Q: What does r²SCAN give for Mo₄CoSiB₂ (I4/mcm)?
A: The incompressibility is 274 GPa.

Task: estimate the optB86b-vdW result for TlAgS (Cmme).
Answer: theoretical density 7.76 g/cc

Task: estimate the r²SCAN result for NaB₂H₇ (C2).
Answer: magnetic moment per atom 0.00 μB per atom

Q: What does r²SCAN+rVV10 give for Sr₄OBr₆ (P6₃mc)?
A: The calculated band-gap energy is 5.06 eV.

Task: estimate the HSE result for B₄TeSe₅ (P1).
Answer: calculated band-gap energy 2.34 eV

Q: What does GGA-PBE give for MgTiH6 (R-3m)?
A: The E_form is -0.03 eV/atom.

Q: What does HSE give for LiMgInO₃ (Imm2)?
A: The volume per atom is 10.2 Å³ per atom.

Task: estimate the r²SCAN result for Sr₂MnFeAs₂F₂ (P4₂/nmc).
Answer: E_form -2.10 eV/atom

Q: What does G0W0@r²SCAN (with r²SCAN's spin-orbit coupling added) give for Sr2HgF6 (P-62m)?
A: The calculated lowest direct G₀W₀ quasiparticle gap including SOC is 6.54 eV and the calculated G0W0+SOC direct–fundamental gap difference is 0.23 eV.

Task: estimate the r²SCAN result for trirutile-type LiNbMoO₆.
Answer: theoretical density 4.80 g/cc, energy relative to competing phases 7 meV/atom and E_coh 5.89 eV/atom

In the lab, K4PbO4 (P-1) shows a volume of 20.79 Å³/atom (diffraction).
Q: What does r²SCAN give for K₄PbO₄ (Cmcm)?
A: The volume per atom is 21.0 Å³ per atom.

Task: estimate the r²SCAN result for RbNaEuNbO₅ (P4/nmm).
Answer: magnetic moment per atom 0.00 μB per atom

Q: What does r²SCAN+rVV10 give for Li₂MnF₅ (P1̄)?
A: The E_form is -3.03 eV/atom.

Q: What does r²SCAN+rVV10 give for Cs2TlI7 (I4/mmm)?
A: The theoretical density is 4.50 g/cc and the E_coh is 2.19 eV/atom.

Task: estimate the r²SCAN result for K₂PbCr₂O₈ (R3̄m).
Answer: magnetic moment per atom 0.00 μB per atom

In the lab, La5B2N6 (monoclinic) shows a density of 6.55 g/cm³ (X-ray density).
Task: estimate the r²SCAN result for La₅B₂N₆ (C2/m).
Answer: theoretical density 6.56 g/cc, energy relative to competing phases -9 meV/atom, E_coh 6.21 eV/atom and DOS at E_F 0.09 per eV per atom

Task: estimate the r²SCAN result for Mg₃Cu₂Si (P3̄m1).
Answer: theoretical density 3.95 g/cc, E_coh 2.93 eV/atom and DOS at E_F 0.268 per eV per atom

Q: What does r²SCAN give for LuRh (Pm-3m)?
A: The rigidity modulus is 56 GPa and the Young's modulus E is 148 GPa.

Q: What does r²SCANh give for Sr₅CaGe₂H₄ (Amm2)?
A: The E_form is -0.62 eV/atom.

Q: What does HSE give for Sn3Ir2S3 (R-3)?
A: The calculated band-gap energy is 0.34 eV.

Q: What does r²SCAN+U give for CsFeO₂ (I4̄2d)?
A: The energy relative to competing phases is -107 meV/atom.

Task: estimate the HSE result for Cs₂CrF₄ (P4/mmm).
Answer: largest atomic magnetic moment 2.92 μB, magnetization 0.00 T and E(lowest non-FM order) − E(FM) -44 meV per magnetic atom

Experimentally, MgIn2Te4 (β-Cu2HgI4 type, I-42m) has a density of 5.39 g/cm³.
Task: estimate the GGA-PBE result for MgIn₂Te₄ (I4̄).
Answer: theoretical density 4.91 g/cc, energy relative to competing phases -15 meV/atom and E_coh 2.75 eV/atom

Task: estimate the r²SCAN result for BaSrHf2O6 (Pmma).
Answer: volume per atom 14.2 Å³ per atom

Measurements on P (black phosphorus (orthorhombic), Cmce) find a band gap of 0.33 eV (4.4 K, scanning tunneling spectroscopy).
Q: What does GGA-PBE give for P (Imma)?
A: The calculated band-gap energy is 0.00 eV.

Q: What does r²SCAN give for CaRh₆As₄ (P6̄m2)?
A: The theoretical density is 9.32 g/cc, the energy relative to competing phases is 0 meV/atom, the E_coh is 4.90 eV/atom and the DOS at E_F is 0.47 per eV per atom.

Task: estimate the GGA-PBE result for Nd₂RuAl₃ (R3̄m).
Answer: E_form -0.47 eV/atom

Task: estimate the r²SCAN+U fit to orders, Monte Carlo result for LiFeF₄ (I4₁md) (transition: Néel).
Answer: T_N from exchange constants fitted to spin-configuration energies 100 K

In experiments on UO3 (amorphous), the formation enthalpy is -1209 kJ/mol (298 K).
Task: estimate the r²SCAN result for UO₃ (P2/m).
Answer: E_form -3.22 eV/atom

Q: What does an optimally tuned hybrid (PBE-based, with a spin-orbit correction) give for YP₃O₉ (C222₁)?
A: The calculated lowest direct band gap minus fundamental band gap from the optimally tuned hybrid is 0.00 eV.

Q: What does r²SCAN give for NbRuSn (F4̄3m)?
A: The theoretical density is 8.76 g/cc, the E_coh is 5.52 eV/atom and the DOS at E_F is 1.518 per eV per atom.

Q: What does r²SCAN+rVV10 give for Sr₂OI₃ (I4/m)?
A: The magnetic moment per atom is 0.00 μB per atom.